DFT results

HfZrAs2I2, 2D sheet; PBE0@PBE; calculated VBM–CBM gap 2.14 eV
RhCoAs (space group #62), +1.2% [010] uniaxial strain; GGA-PBE; net magnetic moment μ 0.14 μB/atom
GaP (space group #216), same cell size and shape as InP; PBE+D3(BJ); GH 35.66 GPa; E_VRH 66.70 GPa; elastic stiffness constant C11 61.17 GPa; elastic stiffness constant C12 -1.06 GPa; elastic stiffness constant C44 39.06 GPa; Poisson's ratio (Voigt–Reuss–Hill average) -0.065 [expt.: unstrained GaP (zincblende, F-43m): shear modulus 58 GPa (isotropic polycrystal average), Young's modulus 142.9 GPa (isotropic polycrystal average), Poisson's ratio 0.307]
Ba2InVO6 (space group #123); r2SCAN+rVV10; volume per atom 13.5 Å³/atom
B2 PtTi (space group #221); GGA-PBE; volume per atom 16.0 Å³/atom [expt.: volume 16.26 Å³/atom (diffraction)]
Ga2PAs (space group P3m1); PET-MAD-S 1.6 (machine-learned potential); GH 44.73 GPa; E_VRH 110.8 GPa; elastic stiffness constant C11 135.8 GPa; elastic stiffness constant C12 45.38 GPa; elastic stiffness constant C13 28.62 GPa; elastic stiffness constant C33 159.0 GPa
LaMnCu (space group #74); LDA (VWN) (remark: not the ground state); density of states N(E) averaged over approximately EF ± 0.2 eV 1.381 states/eV per atom; spin polarization ratio near the Fermi energy -47.19 %; highest spin magnetic moment among all atomic sites 2.835 μB
MnGeCl6 (space group #146); LDA; net magnetic moment μ 0.62 μB/atom
CdZnSeTe (space group Pmm2), -2.4% biaxial strain in the (100) plane, other dimensions held; Stillinger-Weber (force field); strain energy 13.48 meV per atom; mean in-plane stress σ∥ (positive = tensile) -3.389 GPa
Ti6CN5 (space group #10), -1.5% [010] uniaxial strain; r²SCAN; density of states N(E) averaged over approximately EF ± 0.4 eV 0.378 states/eV per atom; strain energy 3.401 meV per atom; uniaxial stress (tension positive) -7.219 GPa
HfSnO4 (space group #65), +1.6% (010) biaxial strain; HSE06@PBE; calculated VBM–CBM gap 3.85 eV
SnGeO4 (space group #31); GGA-PBEsol; calculated VBM–CBM gap 0.97 eV
MnPt6Ni5 (space group #123), -1% (001) biaxial strain; GGA-PBE; strain along the (001) plane normal 1.298 %
TiMoCN (space group #160); r2SCAN+SOC (remark: doubtful: it includes the strain energy of another functional's geometry); heat of formation -0.86 eV per atom
MgCdCu2O4 (space group Pm), +2.4% shear strain between [010] and [100]; r²SCAN; density of states N(E) averaged over approximately EF ± 0.2 eV 0.316 states/eV per atom; spin polarization ratio near the Fermi energy -99.81 %; highest spin magnetic moment among all atomic sites 0.682 μB
AuPdSn2 (space group P3m1); PET-OMat-S (machine-learned potential); elastic stiffness constant C44 30.33 GPa; Poisson's ratio (Voigt–Reuss–Hill average) 0.413
InSb (space group #71); SCAN; D(EF) 0.399 states/eV per atom; ⟨vF⟩ 12.23 10⁵ m/s
zinc-blende CdTe (space group F-43m), +2.4% uniaxial strain along [110]; GGA-PBE; volume per atom 36.2 Å³/atom [expt.: unstrained CdTe (F-43m): volume 34.01 Å³/atom (diffraction)]
Ba2TiTaO6 (space group #123); HSE06; net magnetic moment μ 0.02 μB/atom
AlWMo2 (space group #10), -0.8% (100) biaxial strain; r²SCAN; volume per atom 15.4 Å³/atom
SnPbSeTe, 2D sheet; GLLB-SC; calculated minimum direct band gap 0.882 eV
SnPtS4 (space group #12), under an applied pressure of 1 GPa; PBE+D3(BJ); volume per atom 19.8 Å³/atom
Sn3SiS8 (space group P-3m1); PBE+D3(BJ); hole effective mass mh* harmonically averaged over directions 1.070 m_0
InGaAlP3 (space group #156); GGA-PBE (remark: doubtful); average high-frequency dielectric constant 10.07; n_avg (long-wavelength limit, mean over directions) 3.174
Al2PAs (space group #160), (0001) biaxial strain, ε∥ = +3%, ε⊥ = 0; GGA-PBEsol; wavenumber of the lowest-lying optical phonon at the Brillouin zone centre (negative if imaginary) 90.54 cm^-1; average high-frequency dielectric constant 9.172
Cd4AsPCl2 (space group #6), 62% unlike-species pairs, Pm ordering; GGA-PBEsol; energy relative to the Pm ordering with 46% unlike pairs -90.58 meV per atom
BaGaGeH (space group P3m1); GGA-PBE (remark: doubtful); average nearest-neighbor distance ⟨dNN⟩ 2.194 Å
YAl3O6 (space group #12), -1.2% (001) biaxial strain; r²SCAN; strain energy 3.975 meV per atom; mean in-plane stress σ∥ (positive = tensile) -4.440 GPa
Zn2SSe (space group #166); GGA-PBEsol; calculated density 5.896 g/cm³; average nearest-neighbor distance ⟨dNN⟩ 2.552 Å; unit-cell parameter a 3.623 Å; unit-cell edge length c 35.93 Å; average nearest-neighbor distance at the 6-coordinate Zn site 2.573 Å
Cd3PAs (space group #156), under an applied pressure of 2 GPa; GGA-PBEsol; unit-cell parameter a 4.201 Å; unit-cell edge length c 6.897 Å; calculated density 6.981 g/cm³; average nearest-neighbor distance ⟨dNN⟩ 2.689 Å; average nearest-neighbor distance at the 7-coordinate As site 2.795 Å
SnGe2S3 (space group P-3m1); GGA-PBEsol; GH 44.82 GPa; E_VRH 110.1 GPa; elastic stiffness constant C11 122.6 GPa; elastic stiffness constant C12 27.97 GPa; elastic stiffness constant C13 49.82 GPa; elastic stiffness constant C33 108.7 GPa
AlVO4 (space group #119), +0.5% (100) biaxial strain; GGA-PBE; calculated minimum direct band gap 0.751 eV